First-principles data

Sc2GeO5 (#15), V_O× center (site 5 of 8), 48 atoms/cell / HSE06 hybrid DFT / calculated widest gap near the Fermi level 4.454 eV / calculated gap between filled and empty levels 4.454 eV
Pt2Nb (#71) / r2SCAN+SOC / volume 15.8 Å³/atom; vs expt.: volume = 15.60 Å³/atom (diffraction)
(100)-oriented ZnHf2 surface (#139), 6.4 Å thick film / PET-OMat-S (machine-learned potential) / surface energy 1.83 J/m2
(010)-oriented Pd2Sc2Ge3 surface (#63), 8.8 Å thick film / HSEsol / calculated band gap 0.00 eV
Ga2AuCuTa8 (#89) / r2SCAN meta-GGA / volume 16.9 Å³/atom
MnLiNaI2Br2 (#5) / DFT (PBEsol) / hole mass (harmonic mean over directions) 2.410 m_e / shear modulus (Hill average) 4.36 GPa / Young's modulus (Hill average) 11.11 GPa / highest zone-centre vibration of the computed cell 331.8 cm⁻¹ / largest spin moment on one atom 4.309 μB / Poisson's ratio (Hill average) 0.273
FeSn2 (I4/mcm) / DFT (PBEsol) (remark: not the ground state) / lattice constant a 6.436 Å / lattice constant c 5.250 Å; vs expt.: a = 6.5, c = 5.31 Å (CuAl2 type, X-ray diffraction)
TiZr7N8 (#123), V_Zr× center (site 1 of 3), 32 atoms/cell / r2SCAN meta-GGA / mean outward shift of the defect site's first shell of neighbours 0.058 Å / largest shift of a host atom 0.103 Å